DFT results

Formula, Symmetry, Case, Functional, Remark, Result, measured
zirconium vanadium nitride (ZrV4N5), R-3m, -, GFN1-xTB (tight binding), doubtful: it relaxed to a cell whose proportions differ from the given one's by over 8%, Voigt–Reuss–Hill shear modulus 82.06 GPa; aggregate Young's modulus Y (VRH) 214.3 GPa; C11 360.0 GPa; C12 198.8 GPa; C13 77.64 GPa; C33 279.0 GPa, -
Ge11Si, Cm, -, DFT-HSE06, -, theoretical min. direct gap 0.859 eV, -
lead zirconium titanium oxide (Pb2ZrTiO6), R3m, -, MACE-MPA-0 (machine-learned potential), -, volume per atom 14 Å^3/atom, -
RbInZr2O6, I-42m, at 4 GPa, HSE06@PBE, -, theoretical min. direct gap 3.264 eV, -
V6Cu2CO, P4/mmm, -, revTPSS, -, theoretical E_gap 0.0 eV, -
brookite TiO2, Pbca, -, SevenNet-0 (machine-learned potential), -, volume per atom 11 Å^3/atom, volume 10.72 Å³/atom (diffraction)
Sc4SSeTe4, C2/m, -, SevenNet-l3i5 (machine-learned potential), doubtful: it includes the strain energy of another functional's geometry, formation energy per atom -1.4 eV per atom, -
NbWSe3Te, P3m1, -, vdW-DF, -, formation energy per atom -0.5 eV per atom, -
scandium tantalum oxide (ScTaO4), Pc, -, DFT-PBE, doubtful: it includes the strain energy of another functional's geometry, formation energy per atom -3.2 eV per atom, -
tungsten vanadium sulfide (WVS4), P-6m2, -, PBE+D3(BJ), -, DOS within ~0.2 eV of EF 0.312 states/eV per atom; spin polarization near the Fermi level -36.18 %; maximum site-projected spin moment 0.678 μB, -
Na2MgSe2, Ibam, -2.4% uniaxial strain along [001], PBE0, -, theoretical E_gap 3.8 eV, -
Cs2AuBiI6, P4/mmm, -, DFT-PBE, -, theoretical E_gap 0.0 eV, -